double perovskite TiCa2SiO6 (+1.5% (001) biaxial strain) was studied in PET-OMat-S (machine-learned potential), where its mean atomic volume equals 10.7 Å³ per atom. Experimentally, unstrained TiCa2SiO6 (Fm-3m) has a volume of 10.17 Å³/atom (diffraction).
tetragonal WK2F4Cl2 (P4/mmm) was studied in PBEsol, where its mean atomic volume equals 19.7 Å³ per atom.
Within GFN1-xTB (tight binding), tetragonal ordered Sn0.2Si0.3Ge0.5 (I-4m2) is found to have a mean atomic volume of 24.8 Å³ per atom.
Within SevenNet-0 (machine-learned potential), trigonal In6AsSb5 (P3m1) is found to have a GH of 12.74 GPa, a Hill-averaged Young's modulus of 34.37 GPa, a stiffness matrix element C11 of 55.92 GPa, a stiffness matrix element C12 of 29.67 GPa, a stiffness matrix element C13 of 27.97 GPa and a stiffness matrix element C33 of 59.16 GPa.
Within LDA, tetragonal Zr2NbSiO8 (I-4) (remark: doubtful: it includes the strain energy of another functional's geometry) is found to have an E_f of -3.49 eV/atom.
Within PBE, tetragonal HgK2O2 (I4/mmm) (-1% (110) biaxial strain) is found to have an E(ε) − E(0) of 1.198 meV per atom and a mean in-plane stress (negative in compression) of -0.920 GPa.
orthorhombic SnHfSrBaO6 (Pmmm) (-1.6% uniaxial strain parallel to [010]) was studied in LDA, where its electron effective mass m* equals 0.35 m_0.
tetragonal ordered W0.75Mo0.25O3 (P4mm) ((001) biaxial strain, ε∥ = +1.5%, ε⊥ = 0) was studied in PBE (remark: doubtful: the gap is so narrow that the bands may be crossed or inverted), where its theoretical VBM–CBM gap equals 0.07 eV.
B1 HfC ((110) biaxial strain, ε∥ = +1%, ε⊥ = 0) was studied in PBEsol, where its mean nearest-neighbour distance equals 2.314 Å, its shortest C–X distance (X in the first shell) equals 2.314 Å and its longest C bond length in the first coordination shell equals 2.326 Å.
Within PBE, hexagonal ZrN (P6_3/mmc) is found to have a density of 7.199 g/cm³, a mean nearest-neighbour distance of 2.299 Å, a unit-cell edge length a of 3.194 Å, a unit-cell edge length c of 5.495 Å and a Zr-site bond length averaged over the 6 nearest neighbours of 2.299 Å. In the lab, ZrN (Fm-3m) shows a density of 7.1 g/cm³ (listed as bulk density).
Within PBE, rhombohedral SrGeO3 (R32) (under an applied pressure of 5 GPa) is found to have a mean atomic volume of 12.7 Å³ per atom. Measurements on SrGeO3 (C2/c) at ambient pressure find a volume of 15.91 Å³/atom (293 K, diffraction).
Within PBE, B2 AlRu (-1.2% (001) biaxial strain) is found to have a density of states within about 0.2 eV of the Fermi energy of 0.791 states/eV per atom, a mean Fermi velocity ⟨vF⟩ of 5.556 10⁵ m/s, an E(ε) − E(0) of 4.098 meV per atom and a mean in-plane stress (negative in compression) of -4.132 GPa.
Within revPBE+D3, tetragonal InS (I4/mcm) is found to have a mean atomic volume of 26.2 Å³ per atom. In experiments on InS (Pnnm), the volume is 23.29 Å³/atom (diffraction).
Within PBEsol, trigonal ZrCo2Si6 (P-3m1) (-2% (11-20) biaxial strain) is found to have a mean atomic volume of 14.1 Å³ per atom.
rhombohedral Pt7Eu3B2 (R-3m) was studied in PBE+U, where its unit-cell edge length a equals 5.611 Å and its unit-cell edge length c equals 23.19 Å. Measurements on it find a = 5.548, c = 22.896 Å (293 K, diffraction).
Within PBE, cubic PbSnSr6O2 (Fm-3m) is found to have a minimum optical phonon frequency ω_min at the Γ point (imaginary modes negative) of 25.18 cm⁻¹.
Within PBEsol, orthorhombic Ta2O5 (Pbam) (shear strain of +2.25% between the [010] and [100] directions) is found to have a mean nearest-neighbour distance of 1.864 Å, a shortest O–X distance (X in the first shell) of 1.818 Å and a longest O bond length in the first coordination shell of 2.046 Å.
cubic TiSrO3 (+3% uniaxial strain parallel to [111]) was studied in rigid-ion Morse (force field), where its E(ε) − E(0) equals 9.885 meV per atom and its uniaxial tensile stress (negative in compression) equals 8.683 GPa.
orthorhombic In2Co2Ba4O9 (Fmmm) was studied in PBE+U, where its mean atomic volume equals 17.1 Å³ per atom.
orthorhombic ZrHf3CN3 (Pmm2) was studied in PET-MAD-S 1.6 (machine-learned potential), where its mean atomic volume equals 12.0 Å³ per atom.
rhombohedral PtNa2O6 (R-3) (under an applied pressure of 6 GPa) was studied in PBE, where its theoretical VBM–CBM gap equals 1.24 eV.
A sheet of Sb2S3 (+2% biaxial strain in its plane) was studied in HSE06, where its theoretical VBM–CBM gap equals 1.96 eV.
BaSrHf2O6 (P4/mmm) was studied in PBEsol, where its mean atomic volume equals 14.0 Å³ per atom.
Within PET-OMAD-S (machine-learned potential), monoclinic Bi5Sb3Se12 (Pm) is found to have a mean atomic volume of 27.1 Å³ per atom.